First-principles data

compound & symmetry & system & functional & remark & result & experimental value \\
\hline
TiHf$_{2}$Se$_{6}$ & #162 & isolated sheet, layer count 2 & HSE06+D3 & - & calculated smallest direct gap 1.420 eV & - \\
Mg3Hf2TiN6 & C2/m & - & HSEsol & - & calculated smallest direct gap 1.966 eV; hole mass (harmonic mean over directions) 0.435 m_e & - \\
PtSe$_{2}$Br$_{2}$ & #12 & isolated sheet, 1 monolayer & GW (G0W0 from r2SCAN) & - & calculated smallest direct gap 2.216 eV & - \\
ordered In$_{0.8}$Al$_{0.2}$As$_{0.6}$Sb$_{0.4}$ & #160 & (11$\bar{2}$0)-oriented surface, film thickness 6.5 Å & HSE12 & - & calculated smallest direct gap 1.206 eV & - \\
tetragonal BiOBr & P4/nmm & sheet, 2 layers & GW (G0W0 from r2SCAN) & - & calculated smallest direct gap 4.420 eV & bulk BiOBr (P4/nmm): smallest direct gap 3.0 eV (293 K, optical absorption) \\
ZrSrO$_{3}$ & #15 & (1 1 0)-oriented surface, film thickness 11.1 Å & optB86b-vdW & - & calculated smallest direct gap 2.190 eV & - \\
PdBaS$_{2}$ & #63 & (1 1 0)-oriented surface, film thickness 5.7 Å & DFT-HSE06 & - & calculated smallest direct gap 1.974 eV & - \\
YbOBr & P4/nmm & sheet, 1 layer & HSE06+D3(BJ) & 4f levels left out & calculated smallest direct gap 5.920 eV & - \\
TlAt & Fm-3m & (001) surface, 10.5 Å film & DFT-HSE06 & - & calculated smallest direct gap 2.579 eV & - \\
SnInI$_{3}$ & #12 & (1 1 0)-oriented surface, film thickness 12.9 Å & DFT-HSE06 & - & calculated smallest direct gap 2.436 eV & - \\
Cd4ZnS4Te & R3m & (11-20) surface, 8.3 Å film & HISS+SOC & - & calculated smallest direct gap 2.478 eV & - \\
Fe$_{2}$CuS$_{3}$ & #62 & (0 1 0)-oriented surface, film thickness 9.6 Å & HISS & doubtful & calculated smallest direct gap 1.454 eV & - \\
ordered MgGe$_{0.5}$Si$_{0.5}$O$_{3}$ & #14 & - & DFT-r2SCAN & - & calculated smallest direct gap 5.107 eV & - \\
orthorhombic KCN & #59 & (0 0 1)-oriented surface, film thickness 10.5 Å & PBEsol+D3(BJ) & - & calculated smallest direct gap 4.861 eV & - \\
CdSe & #136 & (1 1 0)-oriented surface, film thickness 7.9 Å & DFT-HSE06 & - & calculated smallest direct gap 2.400 eV & bulk CdSe (hexagonal, P63mc): band gap 1.7 eV \\
Cs4Cl3Br & I4/mmm & (100) surface, 10.5 Å film & revTPSS & - & calculated smallest direct gap 4.762 eV & - \\
β-Sb$_{2}$O$_{3}$ & - & (0 0 1)-oriented surface, film thickness 5.4 Å & DFT-PBEsol & - & calculated smallest direct gap 0.543 eV & Sb2O3 (Pccn): optical gap 3.32 eV (taking the transition as direct, at an unstated temperature, by diffuse reflectance, on a powder) \\
BaLi$_{2}$GeO$_{4}$ & #121 & (1 0 0)-oriented surface, film thickness 8.1 Å & BEEF-vdW & - & calculated smallest direct gap 2.739 eV & - \\
ordered Hg$_{0.5}$Zn$_{0.5}$Se & #122 & (1 1 0)-oriented surface, film thickness 10.4 Å & N12-SX & - & calculated smallest direct gap 1.762 eV & - \\
Y5SbBi4 & I4/m & (100) surface, 9.8 Å film & DFT-HSE06 & - & calculated smallest direct gap 0.609 eV & - \\
hexagonal diamond Si & #194 & (10$\bar{1}$1)-oriented surface, hydrogen-terminated film, 10.3 Å thick & DFT (LDA) & - & calculated smallest direct gap 1.057 eV & bulk Si (phase not stated): smallest direct gap 3.4 eV (4 K) \\
Pb$_{2}$MgSe$_{3}$ & #164 & - & WC & - & calculated smallest direct gap 0.476 eV & - \\
RbAuBr4 & P21/c & (001) surface, 17.5 Å film & DFT-HSE06 & - & calculated smallest direct gap 2.463 eV & - \\
Sn$_{2}$CaRb$_{2}$Se$_{4}$ & #12 & (0 1 0)-oriented surface, film thickness 4.2 Å & DFT-HSE06 & - & calculated smallest direct gap 1.831 eV & - \\